orthorhombic Cs2SeF2Br3Cl (No. 42); DFT (r2SCAN); ε∞ (isotropic average): 3.187; polarization-averaged long-wavelength refractive index: 1.785
Zn3Se2Te (P3m1); PET-OMat-S (machine-learned potential); average volume per atom: 25.6 Å³ per atom
orthorhombic HgGePAs (No. 24); DFT (r2SCAN) (remark: without LO-TO splitting); top zone-centre optical mode: 349 cm-1
tetragonal KAlSiO4 (No. 82); RS-DDH; computed bandgap energy: 8.84 eV
orthorhombic LaYGaSn (No. 38); hybrid DFT (HSE06); speed of sound (shear waves, polycrystal): 2.597 km/s; Debye characteristic temperature from elastic data: 281.9 K
Nb4ZnC2S (P-6m2); DFT-PBEsol; lowest optical phonon frequency at Γ (imaginary shown as negative): 89.44 cm-1; 300 K lattice-scattering resistivity in the basal plane: 37.76 uOhm cm; phonon contribution to the c-axis resistivity at 300 K: 47.90 uOhm cm; λe-ph: 0.593; electron mean free path λ (300 K): 3.720 nm
trigonal Cd4S3Te (No. 156); Stillinger-Weber (force field); average volume per atom: 26.9 Å³ per atom
tetragonal BaMgPt2Zn (No. 119); DFT (LDA); formation energy per atom: -0.69 eV/atom
orthorhombic WNbFe (No. 74); DFT (LDA); N(E) within ~0.2 eV of EF: 1.233 states/eV per atom; spin polarization around the Fermi energy: -9.73 %; largest on-site spin moment: 1.058 Bohr magnetons
orthorhombic Rh2Ni3 (No. 71), ε_biax = -1.5% in the (100) plane; hybrid DFT (HSE06); magnetic moment: 1.01 μB/atom
h-BN, ε_biax = +1.2% in the (0001) plane; rev-vdW-DF2 (remark: without LO-TO splitting); top zone-centre optical mode: 1279 cm-1; vs measured: unstrained BN (hexagonal, P63/mmc): highest zone-centre phonon = 1370 cm⁻¹ (Lorentz oscillator parameters from literature infrared data)
tetragonal W2Nb2Ge3Si5 (No. 99); vdW-DF3-opt1; formation energy per atom: -0.28 eV/atom
orthorhombic Ca2Pd4SiGeAs2 (No. 38); OFR2; formation energy per atom: -0.78 eV/atom
tetragonal RbAgPo (No. 129); hybrid DFT (HSE06); average volume per atom: 35.8 Å³ per atom
rhombohedral CuMoF6 (No. 148); DFT-PBEsol; magnetic moment: 0.12 μB/atom
4H-ZnS, ε_biax = +2.4% in the (0001) plane; Stillinger-Weber (force field); E(ε) − E(0): 6.558 meV/atom; average in-plane normal stress (+ tensile, − compressive): 2.312 GPa